DFT results

With LDA, we obtain for H1 Li1 (space group R3m, #160) a volume of 8 Å³/atom. As measured, H1 Li1 (Fm-3m) has a volume of 8.45 Å³/atom (diffraction).

Calculations on Ta2GaC MAX phase (-1.2% (0001) biaxial strain) with MS-PBEl yield a D(E) averaged from about 0.2 eV below to about 0.2 eV above EF of 0.363 states/eV per atom, an E_strain of 3.637 meV/atom and a direction-averaged in-plane stress σip (positive for tension) of -3.670 GPa.

With HSE06, we obtain for Bi1 Ga2 Sr1 (space group P4/mmm, #123) a bulk modulus B of 36 GPa.

Calculations on Ag1 Al1 Te2 (space group P3m1, #156) with AM05 yield a bulk modulus B of 55 GPa.

With r2SCAN, we obtain for In1 S1 Te1 (space group Cmcm, #63) (pressurized to 4.5 GPa) a calculated energy gap of 0.0 eV.

With MACE-MPA-0+D3(BJ) (machine-learned potential), we obtain for SrGeP2O8 (space group C2/m) (-0.5% uniaxial strain along [010]) an E_strain of 0.203 meV/atom and a stress along the uniaxial loading direction (positive for tension) of -1.050 GPa.

Calculations on Ge2 Mo1 Ti3 (space group P4/mmm, #123) with PBEsol (remark: doubtful: differences from other cells or methods may come from unequal k-meshes, smearings or other settings) yield an intrinsic resistivity at 300 K of 67 micro-ohm cm.

Calculations on B1 Y2 (space group R-3m, #166) with r2SCAN yield a volumetric mass density of 3.912 g/cm3, an average nearest-neighbor distance ⟨dNN⟩ of 2.594 Å, a unit-cell parameter a of 3.824 Å, a length of lattice vector c of 18.97 Å and a mean distance between the boron site and the 6 closest atoms of 2.594 Å.

With PET-OMAD-S (machine-learned potential), we obtain for Au1 Li1 (space group P4/mmm, #123) (superlattice with a 3 + 3 repeat) a volume of 16 Å³/atom.

With PBEsol+DMFT, we obtain for CoPdNi4 (space group Cmmm) (+2.25% biaxial strain in the (001) plane, other dimensions held) a maximum long-time d-shell magnetic moment in the paramagnetic phase of 1.750 μ_B and a highest instantaneous on-site magnetic moment of the d electrons of 1.931 μ_B.

Calculations on Al2 Cu1 Pt3 (space group P3m1, #156) with r²SCAN+D3(BJ)-ATM yield a D(E) averaged from about 0.2 eV below to about 0.2 eV above EF of 0.446 states/eV per atom.

Calculations on Al1 N1 Nb2 (space group R-3m, #166) with SevenNet-0 (machine-learned potential) (remark: doubtful: it relaxed to a cell whose proportions differ from the given one's by over 8%) yield a volume of 14 Å³/atom.